Task: estimate the DFT-PBE result for LaRhSi (P4/nmm, tetragonal).
Answer: density 6.97 g cm⁻³, formation energy with respect to competing phases 24 meV atom⁻¹, cohesive energy 5.78 eV per atom and Fermi-level density of states 0.59 per eV per atom

Task: estimate the r2SCAN+U result for Ba2FeVO5 (Cmmm).
Answer: ΔHf -2.6 eV per atom

Q: What does r2SCAN+U give for CaTiF5 (C2/c)?
A: The spin polarisation of the current along its most favourable direction is 0.0 %, the maximum altermagnetic splitting ΔE_max is 0.00 eV, the average altermagnetic (AM) splitting of opposite-spin bands is 0.000 eV and the energy of the lowest non-altermagnetic order relative to the lowest altermagnetic order is -2.0 meV per magnetic atom.

Measurements on V3O5 (P2/c) find an optical gap of 0.62 eV (298 K).
Q: What does PBEsol+U+V (U and V by linear response) give for V₃O₅ (Cc, monoclinic) (element: V)?
A: The PBEsol+U+V band gap is 1.58 eV.

Task: estimate the HSEsol result for CsCdF₃ (Pm3̄m, cubic).
Answer: computed VBM–CBM gap 5.3 eV

Q: What does DFT-r2SCAN give for Ru₂WSi (Fm3̄m, cubic) (ISPIN = 1)?
A: The volume per atom is 14 Å3/atom.

Experimentally, Al4SiC4 (P63mc) has a band gap of 2.4 eV (hexagonal, single crystal, UV-Vis-NIR transmittance).
Q: What does DFT-HSE06 give for hexagonal Al₄SiC₄?
A: The computed VBM–CBM gap is 1.9 eV.

Task: estimate the DFT-r2SCAN result for CaCe₂PbN (P4/mmm, tetragonal).
Answer: volume per atom 25 Å3/atom

Task: estimate the DFT-r2SCAN result for BaMn₂Sn₂ (I4/mmm, tetragonal).
Answer: density 6.05 g cm⁻³, formation energy with respect to competing phases -19 meV atom⁻¹, cohesive energy 3.44 eV per atom and Fermi-level density of states 0.14 per eV per atom

Q: What does DFT-r2SCAN give for perovskite KCuF₃ (I4/mcm, tetragonal)?
A: The density is 4.00 g cm⁻³, the formation energy with respect to competing phases is -32 meV atom⁻¹ and the cohesive energy is 3.87 eV per atom.

Q: What does DFT-PBE give for LaCo₄Si₄ (I4/m, tetragonal)?
A: The volume per atom is 14 Å3/atom.

Q: What does DFT-PBE give for TlTaCl₆ (P312, trigonal)?
A: The net magnetization is 0.0 μ_B/atom.

Q: What does r2SCAN+U give for CrWCl₆ (P312, trigonal) (remark: the magnetic order is undecided)?
A: The net magnetization is 0.8 μ_B/atom.

Q: What does DFT-r2SCAN give for K₅Ba₂MnSi₂ (Amm2, orthorhombic)?
A: The volume per atom is 52 Å3/atom.

Experimentally, Rb2SnCl6 (Fm-3m) has an optical gap of 4.42 eV (powder, diffuse reflectance).
Q: What does DFT-HSE06 give for vacancy-ordered double perovskite Rb₂SnCl₆?
A: The computed VBM–CBM gap is 3.9 eV.

Task: estimate the DFT-r2SCAN result for KTlPbBr4 (Imma).
Answer: ΔHf -1.3 eV per atom

As measured, Ba3MnNb2O9 (P-3m1) has an ordered moment of 4.91 μB (for Mn, 1.5 K, neutron powder diffraction) and a saturation moment per atom of 0.3267 μB (polycrystal, in a saturating field, 1.5 K, dc magnetization up to 35 T).
Task: estimate the DFT-PBE result for Ba₃MnNb₂O₉ (P3̄m1, trigonal).
Answer: maximum atomic magnetic moment μ_max 4.07 μ_B, μ_0M_s 0.00 T and energy change from FM to the most stable non-FM ordering -12 meV per magnetic atom

Q: What does DFT-r2SCAN give for Ti2Mn4Au3 (P4/nmm)?
A: The ΔHf is -0.3 eV per atom.

Task: estimate the r2SCAN+rVV10 result for ordered Rb₁.₅K₁.₅AgO (R3̄m, rhombohedral).
Answer: computed VBM–CBM gap 0.5 eV

Task: estimate the DFT-HSE06 result for RbVCl₃ (P6₃/mmc, hexagonal).
Answer: computed VBM–CBM gap 4.4 eV

Q: What does r2SCAN+rVV10 give for Tl₃PS₄ (P1̄, triclinic) (ISPIN = 1)?
A: The ΔHf is -0.5 eV per atom.

Task: estimate the DFT-HSE06 result for K₂AuAlAs₂ (Pmma, orthorhombic).
Answer: computed VBM–CBM gap 0.0 eV

Task: estimate the DFT-PBE result for LiFeRh2 (Fm-3m).
Answer: net magnetization 0.0 μ_B/atom

Task: estimate the r2SCAN+rVV10 result for BeS₂O₇ (P4̄2₁m, tetragonal).
Answer: ΔHf -1.6 eV per atom

Q: What does DFT-PBE give for ScRh₃B₂ (P6/mmm, hexagonal)?
A: The net magnetization is 0.0 μ_B/atom.

Experiment gives SrAl2H2 (P-3m1) a volume of 16.75 Å³/atom (diffraction).
Q: What does DFT-r2SCAN give for SrAl₂H₂ (P3̄m1, trigonal)?
A: The volume per atom is 17 Å3/atom.

Q: What does DFT-PBE give for ZnI₃Br (Fddd, orthorhombic)?
A: The density is 1.38 g cm⁻³, the formation energy with respect to competing phases is 3 meV atom⁻¹ and the cohesive energy is 1.74 eV per atom.

Q: What does r2SCAN+U+rVV10 give for Na₃GdMn₂O₆ (P1̄, triclinic)?
A: The volume per atom is 12 Å3/atom.

Q: What does r2SCAN+U give for NaMnO₂ (P4/mmm, tetragonal)?
A: The computed minimum direct band gap is 1.08 eV.

Task: estimate the r2SCAN+U+rVV10 result for WI₂Br₂ (Cmmm, orthorhombic).
Answer: volume per atom 33 Å3/atom

Q: What does DD-r2SCANH with spin-orbit coupling give for CsHgOBr (Cmcm, orthorhombic)?
A: The DD-r²SCANH direct–fundamental gap difference Eg,dir − Eg is 0.22 eV.

Q: What does DFT-r2SCAN give for KPbI3F2 (I4mm)?
A: The net magnetization is 0.0 μ_B/atom.